When orthorhombic Al4 Ga1 P5 (Imm2, #44) is calculated with PBE, the theoretical energy band gap is 1.67 eV.
We ran PBEsol on TiMoCu2 (P4mm) and found that its density of states within about 0.2 eV of the Fermi energy is 1.052 states/eV per atom and its mean Fermi speed is 2.140 10⁵ m/s.
When rock-salt AgF (Fm$\bar{3}$m, #225) (uniaxially strained by -2.4% along [001]) is calculated with LDA (remark: without LO-TO splitting), the highest phonon wavenumber at q = 0 (without LO–TO splitting) is 259 cm⁻¹. Experiment gives unstrained AgF (Fm-3m) a zone-centre TO phonon of 176 cm⁻¹ (low temperature).
When trigonal Ga2 Ge2 Li1 Mg1 (P3m1, #156) is calculated with LDA (remark: doubtful: it includes the strain energy of another functional's geometry), the formation energy per atom is -0.17 eV/atom.
We ran PBE+D3(BJ) on t-Se (1 GPa) and found that its cell parameter a is 3.973 Å, its lattice constant c is 5.143 Å, its density is 5.596 g/cm3, its average nearest-neighbor distance is 2.453 Å and its mean distance d$_{avg}$ of the 6 nearest atoms from the Se site is 2.897 Å. Experiment gives Se (hexagonal chains, P3121) at ambient pressure a density of 4.81 g/cm³ (298 K). Experiment gives Se (γ, hexagonal, P3121) at ambient pressure a = 4.36 Å.
When orthorhombic Ga2 Se1 Te3 Tl2 (Fmm2, #42) (+1.5% strain along [100], no Poisson relaxation) is calculated with PBEsol (remark: doubtful: the gap is so narrow that the bands may be inverted), the hole conductivity effective mass (directional harmonic mean) is 0.351 mₑ.
We ran PET-OMAD-S (machine-learned potential) on rhombohedral C3 Si1 Ta2 Zr2 (R3m, #160) and found that its formation energy per atom is -0.76 eV/atom.
We ran MACE-MPA-0 (machine-learned potential) on La2SSe2 (P-6m2) and found that its compression modulus is 49 GPa.
When hexagonal Be2 Os1 (P6$_{3}$/mmc, #194) is calculated with PBEsol, the formation energy per atom is -0.26 eV/atom.
We ran PBEsol on monoclinic Ge1 Pd1 Pt7 Si7 (Pm, #6) ((001)-plane biaxial strain: +1%) and found that its mean atomic volume is 15.2 Å^3/atom.
When trigonal As4 Cr3 Ni1 (P$\bar{3}$m1, #164) is calculated with LDA, the total magnetic moment per atom is 1.03 μB per atom.
We ran PBE on ZnCd3O4 (P-43m) (-1% biaxial strain in the (111) plane) and found that its cell parameter a is 4.994 Å, its density is 6.222 g/cm3, its average nearest-neighbor distance is 2.086 Å, its minimum distance from Zn to its nearest neighbors is 2.006 Å, its d$_{max}$ from Zn to its first coordination shell is 2.009 Å and its strain along the (111) plane normal is 1.048 %.
We ran RPBE on InAlN2 (Cm) (-1.5% uniaxial strain along [100]) and found that its theoretical energy band gap is 1.03 eV. As measured, Al0.5In0.5N (alloy, wurtzite, P63mc) has an optical gap of 2.56 eV (film, sputtered on sapphire, degenerate n-type 10^20-10^21 cm-3, Burstein-Moss shifted).
When zinc-blende SnGe is calculated with PBEsol, the mean atomic volume is 28.6 Å^3/atom.
When rock-salt InSe (Fm$\bar{3}$m, #225) is calculated with r2SCAN+D3(BJ)-ATM, the density of states within about 0.2 eV of the Fermi energy is 0.472 states/eV per atom, the mean Fermi speed is 8.678 10⁵ m/s, the Hill shear modulus is 15.47 GPa, the Young's modulus (Voigt–Reuss–Hill average) is 42.76 GPa, the total energy with respect to the R3m structure is 114.3 meV per atom and the Poisson's ratio ν$_{H}$ in the Hill approximation is 0.382.
When orthorhombic C1 Ge3 Si3 Sn1 (Pmm2, #25) is calculated with GFN1-xTB (tight binding), the lowest zone-center optical phonon frequency (negative if imaginary) is 49.08 cm⁻¹.
We ran PBE on rhombohedral N8 Si1 Zr5 (R$\bar{3}$m, #166) (remark: doubtful: it includes the strain energy of another functional's geometry) and found that its formation energy per atom is -1.30 eV/atom.
We ran PBEsol on LiYZnP2 (Pmmm) and found that its formation energy per atom is -0.77 eV/atom.
When orthorhombic Al4 Co1 (Ccce, #68) (in the PdAl$_{4}$ lattice) is calculated with LDA, the density of states within about 0.2 eV of the Fermi energy is 0.648 states/eV per atom.
When rhombohedral Bi2 Ga1 O6 Sc1 (R$\bar{3}$, #148) ((0001)-plane biaxial strain: -2%) is calculated with LDA, the hole conductivity effective mass (directional harmonic mean) is 1.542 mₑ.
We ran PBEsol on CsLuC2O6 (C2/c) (+2% uniaxial strain along [100], other dimensions held) (remark: doubtful) and found that its hole conductivity effective mass (directional harmonic mean) is 2.637 mₑ.
When hexagonal O8 Si1 Sn6 (P6$_{3}$mc, #186) is calculated with PET-OMat-S (machine-learned potential), the mean atomic volume is 19.0 Å^3/atom. Experimentally, O8 Si1 Sn6 (P63mc) has a volume of 18.77 Å³/atom (diffraction).
We ran SevenNet-l3i5 (machine-learned potential) on monoclinic Co1 Ge1 Pt1 Si1 (Pm, #6) and found that its mean atomic volume is 14.2 Å^3/atom.
When HfZrSe2Te2 (Pm) (-2.4% uniaxial strain along [001]) is calculated with PBE+D3(BJ), the theoretical energy band gap is 0.00 eV.